compound & space group & functional & result & observed \\
\hline
tetragonal barium trisulfide (BaS3) & P-42_1m & HSE06 & theoretical direct gap Eg^dir 2.47 eV & BaS3 (P-421m): optical gap 2.6 eV (give or take 0.1, at room temperature, from a Tauc plot of transmittance, on a polycrystalline film) \\
BeMnO2 & Pna21 & r2SCAN+U & formation enthalpy -2.5 eV per atom & - \\
hexagonal scandium monoselenide (ScSe) & P6_3/mmc & r2SCAN & ρ 4.98 g/cm3; decomposition energy ΔEd (compound minus competing phases) 26 meV/atom; E_coh 5.09 eV per atom; DOS at EF 0.58 per eV per atom & - \\
triclinic Ca6Sn5Si7O30 & P-1 & r2SCANh & mean atomic volume 12 Å^3/atom & - \\